First-principles data

LiIn in Pm-3m, neutral Li vacancy, 32-atom cell, Li-rich by GGA-PBEsol => energy of formation 0.86 eV
YPtCu4 in F-43m by LDA => a-axis length 6.869 Å
monoclinic ordered Cd0.25Zn0.75S0.75Se0.25 in Cm, No. 8, neutral Zn antisite on the S site (ZnS) (site 4 of 6), relative to the pure elements, supercell of 32 atoms by GGA-PBEsol => energy of formation 4.26 eV
cubic BeCoGeNi in F-43m, No. 216 by MACE-MPA-0 (machine-learned potential) => lowest optical-branch frequency at the BZ center (negative for an imaginary mode) 185.9 cm⁻¹
wurtzite CdS(11-20) surface in P63mc, No. 186, thickness t = 8.3 Å by PBEsol+D3(BJ) => EA 4.01 eV [experiment: CdS (P63mc): electron affinity = 4.8 eV (single crystal, photoemission)]
Ba2CuHgS4 in P4/mmm, neutral Hg vacancy, 32-atom cell, from the pure elements by r²SCAN => energy of formation 1.56 eV
rhombohedral ordered Hg0.2Zn0.8S in R3m, No. 160 by PBEsol+D3(BJ) (remark: doubtful: it includes the strain energy of another functional's geometry) => heat of formation -0.66 eV per atom
rhombohedral BiPtSb in R3, No. 146, Pb on the Sb site (PbSb) (site 2 of 2), 1-in-8 replacement by rev-vdW-DF2 (remark: doubtful: it includes the strain energy of another functional's geometry) => energy of substitution 0.63 eV